Formula, Symmetry, Theory, Atomic volume [Å3/atom], experiment
ZnC₃O₃N₅H₅, "Cc, #9", r²SCAN+rVV10, 9.4, "volume = 9.62 Å³/atom (296 K, diffraction)"
Al₄Ru₂Th₃, "P6̄, #174", r2SCAN, 21.1, -
Fe3Si, Fm-3m, r2SCAN, 11.1, volume = 11.24 Å³/atom (diffraction)
CrO₆SbTi, "P4̄2₁m, #113", r²SCAN+U, 10.8, -
ScSrTe₄Y, "Pnma, #62", r2SCAN, 32.9, -
BaNbO₆SrZr, "P4mm, #99", r2SCAN, 14.0, -
Li₄Ni₃O₁₆Ti₅, "Cm, #8", r²SCAN+U, 9.9, -
As₂Ga₄GeTe, "I4̄2m, #121", r²SCAN+rVV10, 24.3, -
AlGd₃O₆, "Cmc2₁, #36", r²SCAN+rVV10, 13.5, -
Ga₂Ge₂O₇, "P2₁/c, #14", r2SCAN, 12.0, -
AgInZr₆, "Pm3̄, #200", r2SCAN, 21.8, -
C₃Fe₁₇Ho₂, "R3̄m, #166", r2SCAN, 12.4, -